First-principles data

According to PET-MAD-S 1.6 (machine-learned potential), K2NaCaF6 (Fm-3m) (at 6 GPa) (remark: without LO-TO splitting) has an ω_max(Γ) of 548 1/cm.
According to EAM (force field), TaTiW₈ (P1̄, #2) has a bulk modulus of 261 GPa.
At the PET-OMat-S (machine-learned potential) level, Ag3Pd (I4/mmm) shows a lowest optical phonon frequency at Γ (imaginary shown as negative) of 113.8 1/cm.
According to r2SCAN+D3(BJ), Ti₂AlN (P6₃/mmc, #194) ((0001) plane strained biaxially by +1%) has a density of states N(E) averaged over approximately EF ± 0.2 eV of 0.446 states/eV per atom, a strain energy of 2.803 meV atom⁻¹ and a mean biaxial stress (tension positive) of 3.518 GPa.
At the vdW-DF3-opt1 level, ZnSnP₂ (P4̄m2, #115) ((001) plane strained biaxially by +2%) shows a strain energy of 5.873 meV atom⁻¹ and a mean biaxial stress (tension positive) of 2.070 GPa.
At the SevenNet-0 (machine-learned potential) level, Ag3PS4 (I-42m) shows a lowest optical phonon frequency at Γ (imaginary shown as negative) of 27.80 1/cm.
According to DFT (PBEsol), SrBe₂P₂ (P3̄m1, #164) (remark: doubtful) has an effective mass of electrons of 0.41 m₀.
At the DFT (PBEsol) level, Ag₂Zn₃Al (R3̄m, #166) (remark: without LO-TO splitting) shows an ω_max(Γ) of 384 1/cm.
According to r2SCAN meta-GGA, In₂Al₃Sb₅ (R3m, #160) has a volume per atom of 31.7 Å³/atom.
Experiment gives unstrained BaO2 (C11, I4/mmm) a = 3.806, c = 6.841 Å. Experiment gives unstrained BaO2 (tetragonal, I4/mmm) a density of 5.43 g/cm³. At the HSE06 hybrid DFT level, CaC2-type BaO₂ ((110) plane strained biaxially by -1.5%) shows a lattice constant a of 3.794 Å, a unit cell dimension c of 6.756 Å, a crystal density of 5.783 g/cm3, an average distance from each atom to its closest neighbor of 1.858 Å, a minimum first-shell coordination distance d_min of Ba of 2.646 Å and a longest Ba bond length in the first coordination shell of 2.813 Å.
At the HSE06 hybrid DFT level, Ca₂Co₂AgAuGe₄ (C222, #21) (remark: not the ground state) shows a density of states N(E) averaged over approximately EF ± 0.4 eV of 0.284 states/eV per atom, a spin polarization P close to the Fermi level of -3.54 % and a maximum site-projected spin moment of 2.016 μB.
In experiments on unstrained CdS (P63mc), the band gap is 2.42 eV. At the HSE06 hybrid DFT level, wurtzite CdS (-0.5% uniaxial deformation along [11̄00]) shows a calculated smallest direct gap of 1.970 eV.
At the SevenNet-l3i5 (machine-learned potential) level, MgV₂S₄ (C2/m, #12) (remark: without LO-TO splitting) shows an ω_max(Γ) of 394 1/cm.
At the r2SCAN+D3(BJ)-ATM level, Al2Si2O7 (C2/m) shows a highest Γ-point phonon frequency of the simulation cell of 1281 1/cm.
At the DFT-LDA level, In₂B₃N₂Sb₃ (Imm2, #44) shows a volume per atom of 17.2 Å³/atom.
At the r2SCAN meta-GGA level, LaNi₃Cu₂ (Cmmm, #65) shows a density of states N(E) averaged over approximately EF ± 0.2 eV of 0.558 states/eV per atom, an intraband plasma frequency ωp (isotropic average) of 3.885 eV and a bulk resistivity × MFP, directional mean of 14.38 10⁻¹⁶ Ω m².